{"formula": "SnSiO4", "sg": "C2221", "xc": "LDA", "average volume per atom [Å3/atom]": 14}
{"formula": "sodium orthovanadate", "sg": "I-42m", "case": "(001) biaxial strain, ε = +0.8%", "xc": "SevenNet-l3i5 (machine-learned potential)", "average volume per atom [Å3/atom]": 16}
{"formula": "ZrSi2O6", "sg": "C222", "case": "at 3 GPa", "xc": "PBEsol", "average volume per atom [Å3/atom]": 17}
{"formula": "potassium nickel oxide K2NiO2", "sg": "I4/mmm", "case": "(001) biaxial strain, ε = -1.2%", "xc": "PBEsol", "average volume per atom [Å3/atom]": 19, "measured": "unstrained K2NiO2 (I4/mmm): volume 20.06 Å³/atom (diffraction)"}
{"formula": "A15 V3Pt", "xc": "MEAM (force field)", "average volume per atom [Å3/atom]": 14, "measured": "volume 13.95 Å³/atom (diffraction)"}
{"formula": "CsPbBr2I", "sg": "P4/mmm", "xc": "PET-OMat-S (machine-learned potential)", "average volume per atom [Å3/atom]": 46}
{"formula": "Na3Ag2F5", "sg": "Immm", "case": "+2% uniaxial strain along [001]", "xc": "PET-MAD-S 1.6 (machine-learned potential)", "average volume per atom [Å3/atom]": 14}
{"formula": "K2TeBr3I3", "sg": "R3m", "xc": "PBE", "average volume per atom [Å3/atom]": 43}